DFT results

DFT (r2SCAN) predicts that Zn3(PO4)2 (P21/c) has a κL along a at 300 K (BTE, r2SCAN) of 2.54 W m⁻¹ K⁻¹, a κ_lat,b (300 K, BTE, r2SCAN) of 2.48 W m⁻¹ K⁻¹, a phonon thermal conductivity along the c axis at 300 K from r2SCAN Boltzmann transport calculations of 2.03 W m⁻¹ K⁻¹, a phonon MFP at 50% of cumulative κL at 300 K from the Boltzmann transport equation with r2SCAN of 16.1 nm, a Tr(κL)/3 of the isotopically pure material at 300 K (BTE, r2SCAN functional) of 2.36 W m⁻¹ K⁻¹ and a r2SCAN BTE 4ph share of heat-carrying phonon scattering at T = 300 K of 8.0 %.
DFT (r2SCAN) gives HOTm (R-3m) a κL along a at 300 K (BTE, r2SCAN) of 20.90 W m⁻¹ K⁻¹, a κ_lat,b (300 K, BTE, r2SCAN) of 20.90 W m⁻¹ K⁻¹, a phonon thermal conductivity along the c axis at 300 K from r2SCAN Boltzmann transport calculations of 13.56 W m⁻¹ K⁻¹, a phonon MFP at 50% of cumulative κL at 300 K from the Boltzmann transport equation with r2SCAN of 107.8 nm, a Tr(κL)/3 of the isotopically pure material at 300 K (BTE, r2SCAN functional) of 18.46 W m⁻¹ K⁻¹ and a r2SCAN BTE 4ph share of heat-carrying phonon scattering at T = 300 K of 3.3 %.
When As2Se3 (amorphous) is measured, the thermal conductivity is 0.205 W/(m K). When As2Se3 (phase not stated) is measured, the thermal conductivity is 1.4 W/(m K) (polycrystal, 300 K, approximate value). r2SCAN+rVV10 gives α-arsenic triselenide a κL along a at 300 K (BTE, r2SCAN) of 1.75 W m⁻¹ K⁻¹, a κ_lat,b (300 K, BTE, r2SCAN) of 0.69 W m⁻¹ K⁻¹, a phonon thermal conductivity along the c axis at 300 K from r2SCAN Boltzmann transport calculations of 3.19 W m⁻¹ K⁻¹, a phonon MFP at 50% of cumulative κL at 300 K from the Boltzmann transport equation with r2SCAN of 17.9 nm, a Tr(κL)/3 of the isotopically pure material at 300 K (BTE, r2SCAN functional) of 1.93 W m⁻¹ K⁻¹ and a r2SCAN BTE 4ph share of heat-carrying phonon scattering at T = 300 K of 8.6 %.
DFT (r2SCAN) gives AlCo3O6 (Pc) a κL along a at 300 K (BTE, r2SCAN) of 55.19 W m⁻¹ K⁻¹, a κ_lat,b (300 K, BTE, r2SCAN) of 62.16 W m⁻¹ K⁻¹, a phonon thermal conductivity along the c axis at 300 K from r2SCAN Boltzmann transport calculations of 68.51 W m⁻¹ K⁻¹, a phonon MFP at 50% of cumulative κL at 300 K from the Boltzmann transport equation with r2SCAN of 153.1 nm, a Tr(κL)/3 of the isotopically pure material at 300 K (BTE, r2SCAN functional) of 61.82 W m⁻¹ K⁻¹ and a r2SCAN BTE 4ph share of heat-carrying phonon scattering at T = 300 K of 1.2 %.
r2SCAN+rVV10 predicts that SbSe2Tl (P-1) has a κL along a at 300 K (BTE, r2SCAN) of 0.51 W m⁻¹ K⁻¹, a κ_lat,b (300 K, BTE, r2SCAN) of 0.38 W m⁻¹ K⁻¹, a phonon thermal conductivity along the c axis at 300 K from r2SCAN Boltzmann transport calculations of 0.62 W m⁻¹ K⁻¹, a phonon MFP at 50% of cumulative κL at 300 K from the Boltzmann transport equation with r2SCAN of 9.6 nm, a Tr(κL)/3 of the isotopically pure material at 300 K (BTE, r2SCAN functional) of 0.50 W m⁻¹ K⁻¹ and a r2SCAN BTE 4ph share of heat-carrying phonon scattering at T = 300 K of 13.6 %.
Experiment gives MoSe2 (P63/mmc) a thermal conductivity of 35 W/(m K) (in the basal plane, 295 K, time-domain thermoreflectance) and a thermal conductivity of 2.5 W/(m K) (along c, 295 K, time-domain thermoreflectance). r2SCAN+rVV10 gives 2H-molybdenum diselenide a κL along a at 300 K (BTE, r2SCAN) of 49.07 W m⁻¹ K⁻¹, a κ_lat,b (300 K, BTE, r2SCAN) of 49.07 W m⁻¹ K⁻¹, a phonon thermal conductivity along the c axis at 300 K from r2SCAN Boltzmann transport calculations of 1.64 W m⁻¹ K⁻¹, a phonon MFP at 50% of cumulative κL at 300 K from the Boltzmann transport equation with r2SCAN of 124.4 nm, a Tr(κL)/3 of the isotopically pure material at 300 K (BTE, r2SCAN functional) of 36.04 W m⁻¹ K⁻¹ and a r2SCAN BTE 4ph share of heat-carrying phonon scattering at T = 300 K of 2.0 %.
DFT (r2SCAN) predicts that IrLaNdO6Rh (P21) has a κL along a at 300 K (BTE, r2SCAN) of 5.58 W m⁻¹ K⁻¹, a κ_lat,b (300 K, BTE, r2SCAN) of 6.38 W m⁻¹ K⁻¹, a phonon thermal conductivity along the c axis at 300 K from r2SCAN Boltzmann transport calculations of 5.49 W m⁻¹ K⁻¹, a phonon MFP at 50% of cumulative κL at 300 K from the Boltzmann transport equation with r2SCAN of 45.1 nm, a Tr(κL)/3 of the isotopically pure material at 300 K (BTE, r2SCAN functional) of 5.84 W m⁻¹ K⁻¹ and a r2SCAN BTE 4ph share of heat-carrying phonon scattering at T = 300 K of 5.7 %.
r2SCAN+rVV10 predicts that CsDySb2Te5 (Pnma) has a κL along a at 300 K (BTE, r2SCAN) of 0.60 W m⁻¹ K⁻¹, a κ_lat,b (300 K, BTE, r2SCAN) of 1.13 W m⁻¹ K⁻¹, a phonon thermal conductivity along the c axis at 300 K from r2SCAN Boltzmann transport calculations of 0.33 W m⁻¹ K⁻¹, a phonon MFP at 50% of cumulative κL at 300 K from the Boltzmann transport equation with r2SCAN of 13.4 nm, a Tr(κL)/3 of the isotopically pure material at 300 K (BTE, r2SCAN functional) of 0.69 W m⁻¹ K⁻¹ and a r2SCAN BTE 4ph share of heat-carrying phonon scattering at T = 300 K of 8.0 %.
DFT (r2SCAN) gives BiCsSn (P-4m2) a κL along a at 300 K (BTE, r2SCAN) of 0.22 W m⁻¹ K⁻¹, a κ_lat,b (300 K, BTE, r2SCAN) of 0.22 W m⁻¹ K⁻¹, a phonon thermal conductivity along the c axis at 300 K from r2SCAN Boltzmann transport calculations of 0.20 W m⁻¹ K⁻¹, a phonon MFP at 50% of cumulative κL at 300 K from the Boltzmann transport equation with r2SCAN of 14.4 nm, a Tr(κL)/3 of the isotopically pure material at 300 K (BTE, r2SCAN functional) of 0.21 W m⁻¹ K⁻¹ and a r2SCAN BTE 4ph share of heat-carrying phonon scattering at T = 300 K of 11.6 %.
r2SCAN+rVV10 gives GeHgRb2Te6Zn2 (P21) a κL along a at 300 K (BTE, r2SCAN) of 0.35 W m⁻¹ K⁻¹, a κ_lat,b (300 K, BTE, r2SCAN) of 0.31 W m⁻¹ K⁻¹, a phonon thermal conductivity along the c axis at 300 K from r2SCAN Boltzmann transport calculations of 0.26 W m⁻¹ K⁻¹, a phonon MFP at 50% of cumulative κL at 300 K from the Boltzmann transport equation with r2SCAN of 4.0 nm, a Tr(κL)/3 of the isotopically pure material at 300 K (BTE, r2SCAN functional) of 0.31 W m⁻¹ K⁻¹ and a r2SCAN BTE 4ph share of heat-carrying phonon scattering at T = 300 K of 29.1 %.
DFT (r2SCAN) gives MgZn2N2 (P-3m1) a κL along a at 300 K (BTE, r2SCAN) of 3.60 W m⁻¹ K⁻¹, a κ_lat,b (300 K, BTE, r2SCAN) of 3.60 W m⁻¹ K⁻¹, a phonon thermal conductivity along the c axis at 300 K from r2SCAN Boltzmann transport calculations of 3.77 W m⁻¹ K⁻¹, a phonon MFP at 50% of cumulative κL at 300 K from the Boltzmann transport equation with r2SCAN of 6.1 nm, a Tr(κL)/3 of the isotopically pure material at 300 K (BTE, r2SCAN functional) of 3.68 W m⁻¹ K⁻¹ and a r2SCAN BTE 4ph share of heat-carrying phonon scattering at T = 300 K of 23.4 %.
r2SCAN+rVV10 predicts that HNOSn (Pnma) has a κL along a at 300 K (BTE, r2SCAN) of 18.30 W m⁻¹ K⁻¹, a κ_lat,b (300 K, BTE, r2SCAN) of 41.13 W m⁻¹ K⁻¹, a phonon thermal conductivity along the c axis at 300 K from r2SCAN Boltzmann transport calculations of 17.74 W m⁻¹ K⁻¹, a phonon MFP at 50% of cumulative κL at 300 K from the Boltzmann transport equation with r2SCAN of 119.1 nm, a Tr(κL)/3 of the isotopically pure material at 300 K (BTE, r2SCAN functional) of 26.98 W m⁻¹ K⁻¹ and a r2SCAN BTE 4ph share of heat-carrying phonon scattering at T = 300 K of 2.1 %.